crystal & space group & system & measured & method & ionization energy [eV] \\
\hline
Ruddlesden-Popper distrontium stannate & I4/mmm & (110) face, outermost layer half a layer of O, subsurface Sr2SnO2, from the bulk band edges & - & HSE06 & 6.92 \\
Ba4CaS5 & R-3m & (10-17) face, outermost layer half a layer of S, subsurface Ba, S, Ba, S and Ca, from the bulk band edges & - & r²SCAN+rVV10 & 4.76 \\
calcium hydride iodide (CaHI) & P4/nmm & (001) face, outermost layer I, subsurface Ca, from the bulk band edges & - & HSE06 & 6.78 \\
MgHgCd2S4 & I-42m & (110) face, outermost layer Cd2S2, subsurface MgHgS2, from the bulk band edges & - & HSE06 & 6.71 \\
tetragonal strontium tin oxide & I4/mcm & (100) face, outermost layer O, subsurface SrSnO, from the bulk band edges & SrSnO3 (Pnma): ionisation energy 8.024 eV (film, 11 nm, in situ UPS) & r2SCAN & 6.86 \\
CuGaTeSe & Cc & (11-1) surface, ending in Te over Ga, from the bulk band edges & - & HSE06 & 5.23 \\
InAl3Sb4 & P-43m & (100) surface, ending in In (out of InAl) over 2 Sb, from the bulk band edges & - & r²SCAN+rVV10 & 4.61 \\
SrSiN2 & P2_1/c & (100) face, outermost layer Sr, subsurface 2 N, from the bulk band edges & - & HSE06 & 2.68 \\
wurtz-stannite Cu2HgSiSe4 & - & (230) face, outermost layer half a layer of Cu4Hg2Si2Se6, subsurface Se, from the bulk band edges & - & r2SCAN & 5.00 \\
olivine-type LiScSiO4 & - & (010) face, outermost layer half a layer of Li, subsurface O, from the bulk band edges & - & r2SCAN & 7.22 \\
In2Se3 & P-3m1 & (10-10) surface, ending in Se (out of InSe) over In (out of InSe) and Se, from the bulk band edges & - & HSE06 & 6.43 \\
Ti3Pt4Bi2Sb2 & I-42m & (001) surface, ending in half a plane of Pt over TiBi2, from the bulk band edges & - & HSE06 & 4.80 \\